Simulation summary

1. Ag3Au, film with its surfaces parallel to the (111) planes, thickness ≈ 9 Å, Sb substituted for the outermost Au: PBE WF 4.40 eV
2. Nb3MoCN2 (space group I4mm), (100) surface, 4.4 Å film: PET-OMat-S (machine-learned potential) γ_surf 1.37 J/m2
3. orthorhombic NaO4Cl: GW (G0W0@PBE) calculated bandgap energy 9.18 eV
4. monoclinic Sb4SeTe5(010) surface (space group C2/m), 8.5 Å thick film: WC calculated minimum direct band gap 0.702 eV
5. Sn2S3Se (space group P21/m), sheet, 2 layers: LDA valence band maximum below the vacuum level 6.39 eV
6. rhombohedral GeBiSbTe4 (space group R3m): rev-vdW-DF2 directionally averaged hole effective mass (harmonic mean) 0.065 m₀
7. LaScTiBiO6 (space group Pm): PBEsol enthalpy of formation -2.88 eV/atom
8. Be4HfTi3Si4 (space group P2/m), neutral Ti vacancy (site 3 of 3), 24-atom cell: PW91 density of states N(E) averaged over approximately EF ± 0.4 eV 0.357 states/eV per atom
9. CrFe2, (10-10) film, about 10 Å thick ({211} on the underlying cubic axes), with Ru for the outermost Fe: PBEsol (remark: doubtful) magnetic moment per atom 0.63 μB/atom
10. cubic K2AgInCl6 (space group Fm-3m): PBEsol mean atomic volume 27.0 Å³/atom
11. monoclinic Ge2SSe (space group P2_1/m), nanosheet, number of layers: 2: PBE calculated bandgap energy 1.17 eV [measured: bulk Ge2SSe (alloy, Pnma): band gap = 1.28 eV (optical absorption)]
12. hexagonal Nb4C3Si (space group P6_3/mmc): LDA density of states N(E) averaged over approximately EF ± 0.4 eV 0.406 states/eV per atom